{"compound": "trigonal TaSiC₂", "space_group": "P3m1, #156", "system": "+3% (0001) biaxial strain", "method": "PBE+SOC", "computed band gap [eV]": 0.00}
{"compound": "orthorhombic GaAl₂P₂As", "space_group": "Imm2, #44", "system": "sheared by +1.5% between the [001] and [100] axes", "method": "GGA-PBE", "computed band gap [eV]": 1.52}
{"compound": "2H-SiC", "space_group": "P63mc", "system": "started as wurtzite", "method": "PBEsol+D3(BJ)", "computed band gap [eV]": 2.09, "experiment": "band gap 3.33 eV (optical)"}
{"compound": "orthorhombic LaTaN₂O", "space_group": "Fmmm, #69", "system": "-2% [010] uniaxial strain", "method": "GGA-PBE", "computed band gap [eV]": 0.84, "experiment": "unstrained LaTaN2O (phase not stated): optical gap 2.0 eV (powder, diffuse reflectance onset)"}
{"compound": "wurtzite beryllium monoxide", "system": "-1% (0001) biaxial strain", "method": "HSE06@PBE", "computed band gap [eV]": 9.68, "experiment": "unstrained BeO (P63mc): band gap 10.6 eV"}
{"compound": "tetragonal ordered Sc₀.₇₅In₀.₂₅N", "space_group": "P4/mmm, #123", "system": "+2% [100] uniaxial strain", "method": "LDA", "computed band gap [eV]": 0.17}
{"compound": "cubic titanium nitride fluoride", "space_group": "F4̄3m, #216", "method": "GW (G₀W₀@LDA)", "computed band gap [eV]": 2.66}
{"compound": "orthorhombic Sn₃MgO₄", "space_group": "Amm2, #38", "system": "+0.8% (001) biaxial strain", "method": "optB88-vdW", "computed band gap [eV]": 1.06}
{"compound": "cubic Ge₂ZrTiO₆", "space_group": "Fm3̄m, #225", "method": "RPBE", "computed band gap [eV]": 1.60}
{"compound": "trigonal ordered CdSe₀.₅Te₀.₅", "space_group": "P3m1, #156", "method": "HSE06@PBE", "computed band gap [eV]": 0.92}
{"compound": "rhombohedral Al₂NP", "space_group": "R3m, #160", "system": "+2.4% (0001) biaxial strain", "method": "LDA", "computed band gap [eV]": 0.00}
{"compound": "SnGeSi6", "space_group": "R3m", "system": "at 1 GPa", "method": "GFN1-xTB (tight binding)", "computed band gap [eV]": 0.00}
{"compound": "tetragonal Ruddlesden-Popper Sr₃Hf₂O₇", "system": "-1% [110] uniaxial strain", "method": "GGA-PBE", "computed band gap [eV]": 3.81}
{"compound": "BaCuO2", "space_group": "Cmcm", "method": "GGA-PBE", "computed band gap [eV]": 0.00}
{"compound": "moly disulfide", "system": "isolated sheet, -0.5% equibiaxial in-plane strain", "method": "HSE", "remark": "doubtful: the step to a band edge, which was taken from another method's bands, may not hold here", "computed band gap [eV]": 0.00}
{"compound": "cubic ordered Al₀.₂₅Ga₀.₇₅P", "space_group": "P4̄3m, #215", "system": "+1.2% (001) biaxial strain", "method": "HSE06@PBE", "computed band gap [eV]": 2.07}
{"compound": "tetragonal neodymium copper oxide", "space_group": "I4/mmm, #139", "method": "HSE", "computed band gap [eV]": 0.00}
{"compound": "cubic stannic sulfide", "space_group": "Fd3̄m, #227", "method": "HSE06@PBE", "computed band gap [eV]": 1.94, "experiment": "SnS2 (2H, P-3m1): band gap 2.2 eV (indirect)"}
{"compound": "beta-lithium metagallate", "system": "+1% (010) biaxial strain", "method": "HSE06@PBE", "computed band gap [eV]": 4.79, "experiment": "unstrained LiGaO2 (Pna21): band gap 5.2 eV"}
{"compound": "In3GaAl4O12", "space_group": "R3", "system": "at 10 GPa", "method": "revPBE", "computed band gap [eV]": 3.09}
{"compound": "cubic ordered Si₀.₈₇₅Ge₀.₁₂₅", "space_group": "P4̄3m, #215", "system": "+2.4% (001) biaxial strain", "method": "GW (G₀W₀@PBE)", "computed band gap [eV]": 0.62}
{"compound": "tetragonal HfSnSi₂O₈", "space_group": "I4̄m2, #119", "system": "-1% (001) biaxial strain", "method": "r²SCAN", "computed band gap [eV]": 3.71}
{"compound": "tetragonal YInF₆", "space_group": "P4/mmm, #123", "system": "under biaxial strain of +1.5% in the (110) plane, other dimensions fixed", "method": "r²SCAN", "computed band gap [eV]": 5.10}
{"compound": "chromium(III) oxide chloride", "system": "isolated sheet, +2.4% equibiaxial in-plane strain", "method": "LDA (VWN)", "computed band gap [eV]": 0.49}
{"compound": "monoclinic ordered Ge₀.₅Si₀.₅O₂", "space_group": "C2/m, #12", "system": "at 1.5 GPa", "method": "HSE06@PBE", "computed band gap [eV]": 5.03}
{"compound": "tetragonal PbSn₄Te₅", "space_group": "I4/mmm, #139", "system": "under biaxial strain of +3% in the (100) plane, other dimensions fixed", "method": "r²SCAN", "computed band gap [eV]": 0.31}
{"compound": "3C-gallium monophosphide", "method": "GGA-PBEsol", "computed band gap [eV]": 1.47, "experiment": "band gap 2.26 eV (approximate)"}
{"compound": "cuprite-type disilver oxide", "system": "-1.6% (001) biaxial strain", "method": "B3LYP", "computed band gap [eV]": 1.54, "experiment": "unstrained Ag2O (Pn-3m): band gap 1.2 eV (300 K)"}
{"compound": "monoclinic ordered ZnSe₀.₅Te₀.₅", "space_group": "Pm, #6", "system": "-0.75% (001) biaxial strain", "method": "r²SCAN", "computed band gap [eV]": 1.51, "experiment": "unstrained ZnSe0.5Te0.5 (alloy, F-43m): band gap 2.3 eV"}
{"compound": "RuCo2NiSi8", "space_group": "R3m", "system": "-1% biaxial strain in the (10-10) plane", "method": "LAK", "computed band gap [eV]": 0.00}
{"compound": "triclinic In₂PO₅", "space_group": "P1̄, #2", "system": "-1.5% (001) biaxial strain", "method": "GGA-PBEsol", "computed band gap [eV]": 2.47}
{"compound": "hexagonal Ta₃AlC₂", "space_group": "P6₃/mmc, #194", "system": "uniaxial strain ∥ [0001]: -2.25%, transverse dimensions constant", "method": "GGA-PBEsol", "computed band gap [eV]": 0.00}